DFT results

Crystal  Symmetry  Case  measured  Theory  Volume [Å³ per atom]
PtZnSeTe  P4/mmm, #123  -  -  r2SCAN  20.3
IrZr  Pm-3m, #221  -  volume 18.26 Å³/atom (diffraction)  PBE  18.0
ditungsten nitride  R-3m, #166  -  -  LDA  11.8
Rb2VOF4  Cmcm, #63  -  -  PBE+U  19.2
CoAuSn8  C222, #21  under uniaxial strain of -2% in the [100] direction  -  SevenNet-0 (machine-learned potential)  24.6
Ge5Si  P2/m, #10  -  -  GFN1-xTB (tight binding)  23.9
indium gallium zinc oxide  R3m, #160  -  -  PBE  12.3
GaSc2Al3N6  Amm2, #38  -  -  PET-OMAD-S+D3(BJ) (machine-learned potential)  9.3
L21 TiRu2Al  -  -  -  MACE-MPA-0 (machine-learned potential)  14.3
PtAu  R-3m, #166  ε_biax = -0.8% in the (0001) plane  -  PET-OMAD-S (machine-learned potential)  15.8
Ge  P43212  -  volume 20.45 Å³/atom (diffraction)  MACE-MPA-0 (machine-learned potential)  22.0
LaCo5  Cccm  -2.4% uniaxial strain along [010]  unstrained LaCo5 (P6/mmm): volume 14.96 Å³/atom (diffraction)  LDA  13.1
Hf3Nb3Al2C4  P-3m1  -  -  PET-MAD-S 1.6 (machine-learned potential)  14.3
manganese(II) niobate  P4_2/mnm, #136  under uniaxial strain of +1.6% in the [110] direction  unstrained MnNb2O6 (Pbcn): volume 11.73 Å³/atom (diffraction)  PBEsol  11.6
ordered Sn0.2Si0.3Ge0.5  R3m, #160  ε_biax = -0.75% in the (11-20) plane  -  GFN1-xTB (tight binding)  24.8
ScTi2BiO6  R3, #146  -  -  PBEsol  11.4
Sr2InSbO6  P4/mmm, #123  -  -  LDA  13.2
trigonal Te  P3121  +0.75% biaxial strain in the (0001) plane  unstrained Te (P3121): volume 33.94 Å³/atom (diffraction)  PBE+D3(BJ)  32.4
Hg6ZnSeTe6  R3m, #160  under uniaxial strain of +1% in the [0001] direction  -  Stillinger-Weber (force field)  32.0
Pb2HfTiO6  I4/m  -2.25% biaxial strain in the (001) plane  -  PET-OMat-S (machine-learned potential)  13.0
AgPt3Au2  C2, #5  ε_biax = +1.6% in the (001) plane  -  PBEsol  16.1
ordered WS0.75Se1.25  Cm, #8  Cm-ordered, unlike-pair fraction 40%  -  PBE+D3(BJ)  18.9
Ru2IrNi  P2/m, #10  -  -  PBE  13.4
wurtzite zinc monosulfide  -  -  volume 19.81 Å³/atom (diffraction)  PBE  20.2